{"compound": "C12H4Cl4S4", "space_group": "P21/c, monoclinic", "system": "external pressure of 1 GPa", "method": "DD-RSH-CAM", "calculated smallest direct gap [eV]": 4.329}
{"compound": "Be4Zn2Se5Te", "space_group": "P3m1, trigonal", "system": "+1% equibiaxial strain in (0001), other strain components zero", "method": "DFT-HSE06", "calculated smallest direct gap [eV]": 2.832, "energy relative to the unstrained cell [meV/atom]": 1.769, "mean in-plane stress, positive in tension [GPa]": 1.593}
{"compound": "Cs4RbCuSb2", "space_group": "R-3m, rhombohedral", "method": "B3LYP", "calculated smallest direct gap [eV]": 1.915}
{"compound": "4H-GeC", "space_group": "P63mc", "method": "GFN1-xTB (tight binding)", "calculated smallest direct gap [eV]": 3.014}
{"compound": "Ge2SSe", "space_group": "Pmn21, orthorhombic", "method": "GW (G0W0 from PBE)", "calculated smallest direct gap [eV]": 1.435, "experiment": "Ge2SSe (alloy, Pnma): smallest direct gap = 1.38 eV (polarised absorption and photoreflectance)"}
{"compound": "NaPbSeF", "space_group": "P4/nmm, tetragonal", "method": "optB88-vdW", "calculated smallest direct gap [eV]": 1.638}
{"compound": "MgPb3S3Se", "space_group": "R3m", "method": "DFT-HSE06", "calculated smallest direct gap [eV]": 1.147, "median energy of the optical transitions [eV]": 3.752}
{"compound": "AuRhGeS4", "space_group": "Imma, orthorhombic", "system": "-2.25% equibiaxial strain in (100), other strain components zero", "method": "DFT-PBEsol", "calculated smallest direct gap [eV]": 0.764}
{"compound": "In5Ga3Se7S", "space_group": "P3m1", "system": "+2.4% biaxial strain in the (0001) plane, other dimensions held", "method": "evGW@r²SCAN", "calculated smallest direct gap [eV]": 1.309}
{"compound": "Sc3SbIn2F14", "space_group": "Imm2, orthorhombic", "system": "external pressure of 15 GPa", "method": "DFT-PBEsol", "calculated smallest direct gap [eV]": 3.396}
{"compound": "Sc2InSbO6", "space_group": "R3", "system": "on the lattice of Sc2BiSbO6", "method": "B3LYP", "calculated smallest direct gap [eV]": 3.552}
{"compound": "Al4InGaP4As2", "space_group": "Cm, monoclinic", "system": "uniaxially strained by +1.5% along [001]", "method": "DFT-r2SCAN", "calculated smallest direct gap [eV]": 1.985}
{"compound": "RbInI4O12", "space_group": "C2", "system": "+0.5% biaxial strain in the (001) plane", "method": "M06-HF", "calculated smallest direct gap [eV]": 11.11}
{"compound": "chalcopyrite magnesium germanium arsenide", "system": "external pressure of 0.5 GPa", "method": "DFT-r2SCAN", "calculated smallest direct gap [eV]": 1.268}
{"compound": "Cd5Be3S7Te", "space_group": "Cm, monoclinic", "system": "uniaxially strained by -2% along [010]", "method": "DFT-HSE06", "calculated smallest direct gap [eV]": 2.234, "energy relative to the unstrained cell [meV/atom]": 2.152, "uniaxial stress, positive in tension [GPa]": -1.476}
{"compound": "ScSiSe3", "space_group": "R-3, rhombohedral", "system": "under biaxial strain of +1.5% in the (0001) plane", "method": "r²SCANh", "calculated smallest direct gap [eV]": 2.221}
{"compound": "HfZr3O8", "space_group": "R-3m, rhombohedral", "method": "evGW0@r²SCAN", "calculated smallest direct gap [eV]": 5.521}
{"compound": "TiPt2S5Se", "space_group": "P3m1", "system": "-1% biaxial strain in the (0001) plane", "method": "M06-SX", "calculated smallest direct gap [eV]": 1.067}
{"compound": "Y5AgSe8", "space_group": "I-4, tetragonal", "system": "shear strain of +3.38% between the [001] and [100] directions", "method": "DFT-HSE06", "calculated smallest direct gap [eV]": 2.574, "median energy of the optical transitions [eV]": 5.247}
{"compound": "In4SiS4", "space_group": "Cc, monoclinic", "system": "uniaxially strained by -1% along [010]", "method": "GW (G0W0 from PBEsol)", "calculated smallest direct gap [eV]": 0.895}
{"compound": "ScNiO3", "space_group": "Pnma, orthorhombic", "system": "↑↓↑↓ spin stacking of (010) planes", "method": "DFT-HSE06", "calculated smallest direct gap [eV]": 1.794, "largest spin moment on one atom [μB]": 0.947}
{"compound": "RbLiHgTe2", "space_group": "I-4m2, tetragonal", "system": "fixed CsLiHgTe2 cell", "method": "LC-ωPBE", "calculated smallest direct gap [eV]": 5.792}
{"compound": "C4H7N3Se2", "space_group": "P21/c, monoclinic", "method": "HSE06+D3", "remark": "doubtful: the cells may differ in a second way, such as a distortion that only some of them made, so their differences needn't come from the stated change", "calculated smallest direct gap [eV]": 1.899, "hole mass (harmonic mean over directions) [m_e]": 1.204}
{"compound": "Hf3PtS6Se2", "space_group": "P3m1", "method": "DFT-HSE06", "calculated smallest direct gap [eV]": 2.034}
{"compound": "Li2HgGeS3Se", "space_group": "Cm, monoclinic", "method": "OFR2", "calculated smallest direct gap [eV]": 1.599}
{"compound": "Cs2ScI5", "space_group": "P4/mmm, tetragonal", "system": "ε = +1.5% along [001], all other strain components zero", "method": "DSH", "calculated smallest direct gap [eV]": 4.760}
{"compound": "CClN", "space_group": "Pmmn, orthorhombic", "system": "external pressure of 4.5 GPa", "method": "r²SCAN+D3(BJ)", "calculated smallest direct gap [eV]": 5.964}
{"compound": "Pb3Ti2SnO9", "space_group": "Cm, monoclinic", "system": "uniaxially strained by -1.5% along [001]", "method": "AM05", "calculated smallest direct gap [eV]": 2.592}
{"compound": "Cs2K4I5Br", "space_group": "Amm2, orthorhombic", "method": "MS2", "calculated smallest direct gap [eV]": 4.438}
{"compound": "ZnGaAlO4", "space_group": "I-4", "method": "DFT-r2SCAN", "calculated smallest direct gap [eV]": 3.502}
{"compound": "In3Ga4AlAs8", "space_group": "Pm, monoclinic", "method": "GW (G0W0 from r²SCAN)", "calculated smallest direct gap [eV]": 0.746}
{"compound": "NaAu3ZrTe4", "space_group": "P-42m, tetragonal", "system": "under biaxial strain of -2.4% in the (100) plane", "method": "DD-r²SCANH", "calculated smallest direct gap [eV]": 1.484}